Q: What does SevenNet-0 (machine-learned potential) give for Ir<sub>7</sub>V [Fm-3m, cubic] (remark: without LO-TO splitting)?
A: The highest optical phonon frequency at Γ is 124 cm⁻¹.

Q: What does r²SCAN give for Ag<sub>4</sub>NaBr<sub>5</sub> [I4/mmm, tetragonal] (under biaxial strain of -1.6% in the (001) plane) (remark: without LO-TO splitting)?
A: The highest optical phonon frequency at Γ is 187 cm⁻¹.

Task: estimate the MS-PBEl result for Ta<sub>2</sub>Si<sub>3</sub>C<sub>4</sub>Ge [I-4m2, tetragonal] (under biaxial strain of -1.5% in the (110) plane).
Answer: computed energy band gap 0.00 eV

Q: What does HSE give for Sr$_2$CoCu [R3m] (remark: doubtful; without LO-TO splitting)?
A: The highest optical phonon frequency at Γ is 182 cm⁻¹.

Q: What does r²SCAN give for AgLi<sub>3</sub>I<sub>4</sub> [I-42m, tetragonal]?
A: The electron band mass is 0.35 m₀.

Task: estimate the GGA-PBEsol result for CuTi<sub>2</sub>As<sub>4</sub> [P-4m2, tetragonal].
Answer: min. optical phonon freq. at Γ (imag. as negative) 85.15 cm⁻¹, basal-plane ρ<sub>e</sub>-ph at 300 K 28.20 uOhm cm, phonon-induced electrical resistivity in the c direction at 300 K 86.89 uOhm cm, λ<sub>ep</sub> 0.404 and average distance an electron travels between collisions at 300 K 6.489 nm

Q: What does r2SCAN+D3(BJ) give for AlYSe<sub>3</sub> [R3m, rhombohedral]?
A: The formation energy is -1.45 eV atom⁻¹.

Q: What does TPSSh give for Al3PAsSb [Cm]?
A: The computed energy band gap is 1.27 eV.

Q: What does r²SCAN give for InAsSnS [R3m, rhombohedral] (lattice fixed to that of InSbSnS)?
A: The computed energy band gap is 0.00 eV.

Task: estimate the B3LYP result for AgCuIn$_2$Te$_4$ [I$\bar{4}$2m].
Answer: average volume per atom 34.2 A^3/atom

Task: estimate the r²SCAN result for V<sub>2</sub>MgO<sub>6</sub> [C2/m, monoclinic] ((010) in-plane biaxial strain of -2.4%, no out-of-plane cell relaxation) (remark: without LO-TO splitting).
Answer: highest optical phonon frequency at Γ 1020 cm⁻¹
In experiments on unstrained V2MgO6 (C2/m), the highest zone-centre phonon is 925 cm⁻¹ (powder, Raman).

Task: estimate the DFT-LDA result for Ga<sub>2</sub>Ni<sub>8</sub>NbTi [P-1, triclinic] (remark: doubtful: the average over energy may be far from the value at the Fermi level itself, and can even change the other way).
Answer: average DOS within approximately ±0.4 eV of the Fermi level 0.689 states/eV per atom

Q: What does GGA-PBEsol give for Cu<sub>4</sub>Ti<sub>3</sub> [I4/mmm, tetragonal] (under biaxial strain of +2% in the (001) plane)?
A: The min. optical phonon freq. at Γ (imag. as negative) is 112.1 cm⁻¹.

Q: What does DD-r2SCANH give for SrAg<sub>2</sub>I<sub>4</sub> [C2/m, monoclinic]?
A: The computed energy band gap is 4.55 eV.

Q: What does PET-OMAD-S (machine-learned potential) give for ZrTe<sub>2</sub> [C2/m, monoclinic] (remark: without LO-TO splitting)?
A: The highest optical phonon frequency at Γ is 224 cm⁻¹.

Q: What does GGA-PBEsol give for HgYCsSe<sub>3</sub> [Cmcm, orthorhombic]?
A: The min. optical phonon freq. at Γ (imag. as negative) is 32.71 cm⁻¹, the isotropic average of the lattice thermal conductivity tensor at 300 K is 0.802 W/m-K and the directionally averaged lattice thermal conductivity at 300 K without isotope scattering is 0.805 W/m-K.

Q: What does r2SCAN+D3(BJ)-ATM give for TiHf<sub>3</sub>N<sub>3</sub> [R3m, rhombohedral]?
A: The average DOS within approximately ±0.2 eV of the Fermi level is 0.644 states/eV per atom.

Q: What does rigid-ion Morse (force field) give for BaSrTi2O6 [Fm-3m] (remark: doubtful: the cell and its end members may not have kept one structure)?
A: The mixing enthalpy with respect to R-3c SrTiO<sub>3</sub> and R-3c BaTiO<sub>3</sub> is 5.880 meV/atom.

Task: estimate the DFT-LDA result for SnGeSi<sub>4</sub> [I-4m2, tetragonal].
Answer: formation energy 0.08 eV atom⁻¹

Q: What does TPSSh give for InTlS<sub>2</sub> [R3m, rhombohedral]?
A: The computed energy band gap is 1.37 eV.
Measurements on InTlS2 (C2/c) find a band gap of 2.2 eV (indirect).

Task: estimate the PET-MAD-S 1.6 (machine-learned potential) result for Ga<sub>2</sub>Cu<sub>3</sub>ScO<sub>6</sub> [P-3m1, trigonal].
Answer: average volume per atom 11.5 A^3/atom

Q: What does r2SCAN+rVV10 give for TlMgO<sub>6</sub>I [P312, trigonal] (at 8 GPa)?
A: The computed minimum direct energy gap is 1.662 eV.

Q: What does HSE give for Zn<sub>2</sub>Co<sub>2</sub>Ge [P-3m1, trigonal]?
A: The min. optical phonon freq. at Γ (imag. as negative) is 118.7 cm⁻¹.

Q: What does r²SCAN give for AlCu<sub>3</sub> [Imm2, orthorhombic]?
A: The average volume per atom is 12.1 A^3/atom.